crystal	symmetry	measured	functional	energy of formation [eV per atom]
Rb2NaGaBi2	Ibam, #72	-	PBE	-0.36
EuOCl	R-3m	EuOCl (P4/nmm): formation enthalpy -903.4 kJ/mol (solution calorimetry in 1.000 N HCl)	r2SCAN+rVV10	-2.95
CaPbF6	P42/m, #84	-	r2SCAN+rVV10	-2.96
LiLaSi2O6	C2/c, #15	-	r2SCAN	-3.13